First-principles data

At the HSE06+D3 level, AgScP2Se6 (P-31c) shows a computed direct gap Eg^dir of 2.42 eV, a density ρ of 5.00 g/cc and a signed distance to the hull of all other phases (positive above) of -58 meV/atom.

At the DFT-LDA level, RbAgTa2O6 (rubidium silver tantalum oxide) (Fm-3m, cubic) shows a computed direct gap Eg^dir of 2.02 eV.

According to HSE, KBaVO4 (potassium barium vanadium oxide) (Pnma, orthorhombic) has a computed direct gap Eg^dir of 5.65 eV.

Experimentally, TeZn (F-43m) has a band gap of 2.26 eV (cubic, 300 K). At the r²SCAN+rVV10 level, cubic TeZn shows a computed direct gap Eg^dir of 1.83 eV.

According to HSE, AgLiO8S2 (P21/c, monoclinic) has a computed direct gap Eg^dir of 2.11 eV.

According to r²SCAN, B3O5Rb (P41, tetragonal) has a computed direct gap Eg^dir of 5.18 eV.

According to HSE, K2S5 (potassium sulfide) (P212121, orthorhombic) has a computed direct gap Eg^dir of 2.74 eV.

According to HSE, TlAu(CN)4 (C2/m) has a computed direct gap Eg^dir of 5.26 eV.

According to HSE, YP2O6F (Cmcm) has a computed direct gap Eg^dir of 7.45 eV.

At the HSE level, NaBaH3 (R-3c) shows a computed direct gap Eg^dir of 3.90 eV.

At the HSE level, Cl3Ge (R-3, rhombohedral) shows a computed direct gap Eg^dir of 4.54 eV.

Measurements on O4SbTa (Pna21) find a band gap of 3.7 eV (powder, diffuse reflectance). At the HSE level, stibiotantalite (O4SbTa) shows a computed direct gap Eg^dir of 4.21 eV and a computed fundamental gap including spin–orbit effects of 4.16 eV.

According to r²SCAN, KTaWO6 (R3m) has a computed direct gap Eg^dir of 2.34 eV.

At the HSE level, Li2Sn2S3 (lithium tin sulfide) (R-3m, rhombohedral) shows a computed direct gap Eg^dir of 0.99 eV, a density ρ of 3.92 g/cc and a signed distance to the hull of all other phases (positive above) of 89 meV/atom.

According to HSE, LiCaCl3 (lithium calcium chloride) (R3c, rhombohedral) has a computed direct gap Eg^dir of 7.27 eV.

At the HSE level, Tl2TiCl6 (thallium titanium chloride) (Fm-3m, cubic) shows a computed direct gap Eg^dir of 3.23 eV.